DFT results

Calculations on rhombohedral Na1 O6 Pb2 Sc1 in R3 (+0.5% equibiaxial strain in (10-10)) with GGA-PBEsol (remark: without LO-TO splitting) yield a maximum zone-center phonon frequency (no LO-TO splitting) of 561 cm-1.
With GGA-PBEsol, we obtain for trigonal Mg1 O3 Zn2 in P3m1 (under 5 GPa) (remark: without LO-TO splitting) a maximum zone-center phonon frequency (no LO-TO splitting) of 607 cm-1.
With GGA-PBEsol, we obtain for B4PAsSb2 in Pmm2 (at 2 GPa) (remark: without LO-TO splitting) a maximum zone-center phonon frequency (no LO-TO splitting) of 710 cm-1.
With r²SCAN, we obtain for tetragonal scheelite BiVO4 (+1% [001] uniaxial strain) (remark: without LO-TO splitting) a maximum zone-center phonon frequency (no LO-TO splitting) of 825 cm-1. Measurements on unstrained BiVO4 (C2/c) find a highest zone-centre phonon of 831 cm⁻¹ (295 K, Raman scattering).
Calculations on Zn3Al2 in I4/mmm with GGA-PBEsol (remark: without LO-TO splitting) yield a maximum zone-center phonon frequency (no LO-TO splitting) of 237 cm-1.
With HSE, we obtain for tetragonal Co1 Ni1 Ru4 in P4/mmm (remark: without LO-TO splitting) a maximum zone-center phonon frequency (no LO-TO splitting) of 269 cm-1.
With r²SCAN+D3(BJ), we obtain for rhombohedral As2 Ba1 O11 Sb2 in R-3m (remark: without LO-TO splitting) a maximum zone-center phonon frequency (no LO-TO splitting) of 1071 cm-1.
Calculations on orthorhombic Nb in Fddd (-0.75% equibiaxial strain in (010)) with r²SCAN (remark: without LO-TO splitting) yield a maximum zone-center phonon frequency (no LO-TO splitting) of 229 cm-1.
Calculations on cubic Au7 Ni1 in Fm-3m with EAM (force field) (remark: without LO-TO splitting) yield a maximum zone-center phonon frequency (no LO-TO splitting) of 137 cm-1.
Calculations on hexagonal La2O3 in P-3m1 with GGA-PBEsol (remark: without LO-TO splitting) yield a maximum zone-center phonon frequency (no LO-TO splitting) of 438 cm-1. In the lab, it shows a highest zone-centre phonon of 408 cm⁻¹ (single crystal, Raman spectroscopy).
With r²SCAN, we obtain for CoSnO2 in P63/mmc (on the lattice of CrSnO2) (remark: without LO-TO splitting) a maximum zone-center phonon frequency (no LO-TO splitting) of 532 cm-1.
Calculations on AsTe2 in C2/m with rVV10 (remark: without LO-TO splitting) yield a maximum zone-center phonon frequency (no LO-TO splitting) of 195 cm-1.